First-principles data

crystal & space group & case & theory & remark & result & experiment \\
\hline
Ti$_3$Si$_2$Ge$_4$ & C2, monoclinic & - & r2SCAN & - & DOS within ~0.4 eV of E$_F$ 0.407 states/eV per atom; TiSi$_2$–TiGe$_2$ mixing energy (P6222 endmembers as reference) 20.55 meV per atom & - \\
Cd5Zn3Se8 & Cm & neutral Zn interstitial, 32-atom cell & LDA & - & calculated E$_{gap}$ (HOMO-LUMO) 0.000 eV & - \\
Ba-Pd-Au-Ag compound Ba$_6$PdAu$_2$Ag & R3, rhombohedral & - & HSE06 & - & DOS within ~0.4 eV of E$_F$ 0.575 states/eV per atom & - \\
La2CdZnAs2O2 & P-4m2 & neutral La vacancy, 32-atom cell, from the pure elements & r2SCAN & - & ΔE$_f$ 8.8 eV & - \\
triclinic RuLaBa2O6 & P-1 & - & r2SCAN+rVV10 & not the ground state & largest on-site spin moment 1.819 Bohr magnetons & ordered moment = 1.96 μB (powder, for Ru, neutron diffraction) \\
L12 Ni3Ge & Pm-3m & Ga substituting for Ge, 1 in 8 & SOGGA & - & substitutional energy 0.1 eV & - \\
iridium platinum germanide Ir$_3$PtGe$_4$ & Pm, monoclinic & - & PBEsol & - & DOS within ~0.4 eV of E$_F$ 0.379 states/eV per atom & - \\
Si & P2221 & neutral Si vacancy (site 5 of 7), 72-atom cell, from the pure elements & HSE06 & - & ΔE$_f$ 3.9 eV & - \\
RuPdGa2 & Fm-3m & Au substituting for Ru, 1 in 8 & HSE06 & - & substitutional energy 1.3 eV & - \\
MgSn4ZnO6 & Cm & - & SevenNet-l3i5+D3(BJ) (machine-learned potential) & - & volume per atom 18 Å^3/atom & - \\
orthorhombic ordered RbMg0.5Zn0.5AuTe2 & C222, No. 21 & - & HSE06 & - & volume per atom 35 Å^3/atom & - \\
Ga2PAs & P-1 & - & PBEsol & - & unit-cell edge length a 3.622 angstrom; b 6.315 angstrom; cell parameter along the c axis 7.191 angstrom; ρ 5.745 g/cm³; average nearest-neighbor distance 2.564 angstrom; average distance from Ga to its 6 nearest neighbors 2.610 angstrom & - \\
Ga-Sn-Bi compound GaSnBi & Cm, monoclinic & - & PBEsol & - & calculated band gap E$_g$ 0.0 eV & - \\
CsHgBrI$_2$ & P2$_1$/m, monoclinic & - & PET-OMAD-S (machine-learned potential) & - & volume per atom 44 Å^3/atom & - \\
CaMg2Al2N4 & Cm & - & PET-OMAD-S (machine-learned potential) & - & volume per atom 12 Å^3/atom & - \\
strontium nickel germanide SrNi$_2$Ge$_2$ & I4/mmm, tetragonal & (101) surface, 11.5 Å film & vdW-DF2 & doubtful: it includes the strain energy of another functional's geometry & surface energy 0.7 J m⁻² & - \\
Fe3Al2Si3 & P-1 & Mo substituting for Al (13-fold site), 1 in 8 & LDA & doubtful: it includes the strain energy of another functional's geometry & substitutional energy 2.1 eV & - \\
scandium sulfide Sc$_2$S & P6$_3$/mmc, hexagonal & (10$\bar{1}$0) surface, 5.9 Å film & HSE06 & - & DOS within ~0.2 eV of E$_F$ 0.715 states/eV per atom & - \\
Ta-Ru compound Ta$_3$Ru & Fm$\bar{3}$m, cubic & (110) surface, 4.5 Å film & r2SCAN+SOC & doubtful: it includes the strain energy of another functional's geometry & surface energy 2.6 J m⁻² & - \\
Ba-Bi compound BaBi$_3$ & Pm$\bar{3}$m, cubic & (111) surface, 5.8 Å film & TASK & - & WF 2.7 eV & - \\
MgGe$_2$I$_6$ & C2/m, monoclinic & - & rVV10 & - & bulk modulus B 19 GPa & - \\
B19 MoRh (001) surface & - & 4.8 Å film & optB88-vdW & doubtful: it includes the strain energy of another functional's geometry & surface energy 2.5 J m⁻² & - \\
Mg-Ir-Zn compound Mg$_2$Ir$_3$Zn$_6$ & C2/m, monoclinic & neutral iridium vacancy (VIr) (next to 1 Ir, 3 Mg and 8 Zn), 33-atom cell & r2SCAN & - & DOS within ~0.4 eV of E$_F$ 0.350 states/eV per atom & - \\
B20 chromium monogermanide & P2$_1$3, cubic & - & r2SCAN & doubtful: it includes the strain energy of another functional's geometry & E$_{form}$ 0.1 eV/atom & - \\